Simulation summary

When CdCu₂S₂Se₂Sn (#5) (+1.5% biaxial strain parallel to (001)) is calculated with PET-OMAD-S (machine-learned potential), the E_strain is 2.499 meV atom⁻¹ and the avg. in-plane stress (+ = tension) is 1.174 GPa. We ran PBEsol on SrAg₂GaSn intermetallic (#44) and found that its heat of formation is -0.36 eV/atom. When MgScCu₂ intermetallic (#123) is calculated with HSE06 (remark: doubtful: it includes the strain energy of another functional's geometry), the heat of formation is -0.18 eV/atom. We ran r2SCAN on AlBP₂ (#156) (uniaxial strain ∥ [112̄0]: +1%) and found that its average volume per atom is 16.1 Å3/atom. When Al₂Pd₃Zn intermetallic (#123) (at the lattice parameters of Mg₂Pd₃Zn) is calculated with HSE06, the D(E) averaged from about 0.2 eV below to about 0.2 eV above EF is 0.348 states/eV per atom. We ran PET-MAD-S 1.6 (machine-learned potential) on CdGaInSe₂Te₂ (#5) and found that its average volume per atom is 31.3 Å3/atom. When Zr3Al3Si2C4 (P-3m1) (on the lattice of Ti3Al3Si2C4) is calculated with r2SCAN, the D(E) averaged from about 0.4 eV below to about 0.4 eV above EF is 0.244 states/eV per atom. When Hf4AlSnC2 (P-6m2) is calculated with r2SCAN, the basal-plane resistivity due to electron-phonon scattering at room temperature is 14.15 uOhm cm, the ρc (phonon-limited, 300 K) is 29.09 uOhm cm, the dimensionless electron–phonon coupling λel-ph is 0.275 and the electron mean free path at room temperature is 11.19 nm. We ran optB88-vdW on B₂BaMgS₆Sr (#8) (remark: doubtful: it includes the strain energy of another functional's geometry) and found that its heat of formation is -1.46 eV/atom. We ran HSE06 on AgAlSe₂ (silver aluminum selenide) (#115) (+1.5% biaxial strain parallel to (001)) and found that its calculated lowest direct band-gap energy E_dir is 1.762 eV. Experiment gives unstrained AgAlSe2 (I-42d) a band gap of 2.55 eV. When Au₄Al₃ intermetallic (#139) (+5.4% shear, axes [110] and [001]) is calculated with TASK, the calculated band gap is 0.00 eV. We ran AM05+SOC on MnRh₂In intermetallic (#166) and found that its magnetic moment is 0.00 μB/atom.